Calculated properties

formula	symmetry	system	method	remark	result	observed
1T-hafnium(IV) selenide	#164	-	LDA (VWN)	-	calculated energy gap 0.15 eV	band gap 1.1 eV
orthorhombic ordered MoAs0.5P0.5	#26	-	DFT-PBE	-	lattice parameter a 3.315 Å; b-axis lattice constant 6.385 Å; c-axis lattice parameter 5.878 Å; ρ_calc 7.949 g cm⁻³; mean nearest-neighbour distance 2.493 Å; shortest interatomic distance 2.467 Å	-
Al2CoCu	-	film with its surfaces parallel to the (110) planes, roughly 10 Å in thickness, outermost Al sites occupied by Ni	DFT-PBEsol	-	work function Φ 4.96 eV	-
zinc-blende tantalum(IV) carbide	-	(110) slab, t_film = 11.8 Å	DFT (LDA)	-	density of states N(E) averaged over approximately E_F ± 0.2 eV 0.402 states/eV per atom	-
monoclinic AlGaInP3	#8	(010) slab, t_film = 4.0 Å	PET-MAD-S 1.6 (machine-learned potential)	-	surface energy 0.69 J/m^2	-
monoclinic HfS6Se2Zr3	#5	-	DFT (LDA)	-	formation enthalpy -1.50 eV atom⁻¹	-
β-gallium sesquioxide	#12	(100) slab, t_film = 12.1 Å	DFT (LDA)	-	ionization energy 7.48 eV	-
tetragonal GeMoSi	#107	-	PET-OMAD-S (machine-learned potential)	-	formation enthalpy -0.40 eV atom⁻¹	-
InSbSe3	-	sheet	LAK	doubtful	conduction band minimum below the vacuum level 4.92 eV	-
rhombohedral Al2NP	#166	Se on the P site, sublattice concentration 1/7	optB88-vdW	-	density of states N(E) averaged over approximately E_F ± 0.4 eV 0.189 states/eV per atom	-
rhombohedral GeMg2O6Sn	#146	neutral Mg antisite on the Ge site, 40-atom supercell	DFT-PBEsol	-	total magnetic moment per cell 1.999 μ_B; maximum spin magnetic moment on a single atom 0.171 μ_B	-
TaMoSe3Te	P3m1	-	rev-vdW-DF2	-	formation enthalpy -0.58 eV atom⁻¹	-
hexagonal LaPt5	#191	-	DFT-r2SCAN	-	lattice parameter a 5.421 Å; c-axis lattice parameter 4.406 Å	a = 5.393, c = 4.388 Å
rhombohedral elemental antimony	-	substitutional Pb impurity, -1% equibiaxial strain parallel to (0001), Pb doping level 12.5%	DFT-PBE	-	density of states N(E) averaged over approximately E_F ± 0.4 eV 0.334 states/eV per atom	-
GeHSn	-	free-standing 2D crystal, H → Cl in the outermost H layer	DFT-PBE	doubtful	work function Φ 6.23 eV	-
aluminium antimonide (AlSb)	-	(110) slab, t_film = 13.2 Å	PW91	-	conduction band minimum below the vacuum level 3.93 eV	electron affinity 3.6 eV (single crystal, (110) face, 300 K)
monoclinic Co2InSb	#4	-	PET-OMat-S (machine-learned potential)	-	formation enthalpy 0.13 eV atom⁻¹	-
FeB-type lanthanum monosilicide	-	(010) slab, t_film = 4.0 Å	DFT-r2SCAN	-	calculated energy gap 0.41 eV	bulk LaSi (Pnma): band gap 0 eV (metallic, no gap)
rock-salt ScN	Fm-3m	(110) surface, 9.6 Å film	DFT-PBE	-	ionization energy 3.41 eV	-
monoclinic ordered Ge0.5Si0.5O2	#7	-	PBE+D3	doubtful: it includes the strain energy of another functional's geometry	formation enthalpy -2.12 eV atom⁻¹	-
monoclinic NbS2Se2W	#8	free-standing 2D crystal, layer count 2	PBE+D3(BJ)	-	mean nearest-neighbour distance 2.462 Å; height difference Δz between the highest and lowest atoms 9.383 Å; mean layer spacing 6.090 Å	-
InAlSb2	R3m	neutral Sb-on-Al antisite, 28-atom cell, from the pure elements	DFT-PBE	doubtful: it includes the strain energy of another functional's geometry	formation energy 1.55 eV	-
orthorhombic ordered NbW0.5Mo1.5	#35	-	DFT-PBE	-	density of states N(E) averaged over approximately E_F ± 0.2 eV 0.569 states/eV per atom	-
Zn2As3I	C2/c	-	DFT-PBE	-	lattice parameter a 8.089 Å; b-axis lattice constant 9.377 Å; c-axis lattice parameter 7.820 Å; ρ_calc 5.484 g cm⁻³; mean nearest-neighbour distance 2.536 Å; cell angle beta (conventional cell) 99.90 deg	-
trigonal manganese monotelluride (MnTe)	#164	neutral Te self-interstitial, 36-atom cell, Mn-rich growth conditions	DFT-PBE	doubtful: it includes the strain energy of another functional's geometry	formation energy 4.20 eV	-
2H-carborundum	#186	Sb on the C site, sublattice concentration 1/24	DFT-PBEsol	-	calculated largest eigenvalue gap in the neighborhood of the Fermi level 1.581 eV; calculated HOMO-LUMO gap 0.000 eV	undoped SiC (2H, P63mc): band gap 3.3 eV (298 K, indirect, approximate)
monoclinic GeN2OSi	#8	-	DFT-PBEsol	-	mean bond length at the Ge site for 4-fold coordination 1.813 Å	-
SnSb2Te4	R-3m	sheet, 1 layer	rev-vdW-DF2	-	mean nearest-neighbour distance 3.069 Å; height difference Δz between the highest and lowest atoms 11.16 Å; lattice parameter a 4.334 Å	-
CdCl2	R-3m	sheet, 4 layers	HSE06@PBE	-	conduction band minimum below the vacuum level 4.05 eV	-
trigonal GaIn3SSe3	#156	Pb on the Ga site, sublattice concentration 1/4	PET-OMat-S+D3(BJ) (machine-learned potential)	-	ΔE_sub 1.09 eV	-
ordered In0.5Ga0.5Se	-	free-standing 2D crystal	DFT (LDA)	doubtful	conduction band minimum below the vacuum level 4.89 eV	-
orthorhombic ordered In0.6Al0.4As	#44	(100) slab, t_film = 4.2 Å	DFT-PBEsol	-	ionization energy 5.35 eV	-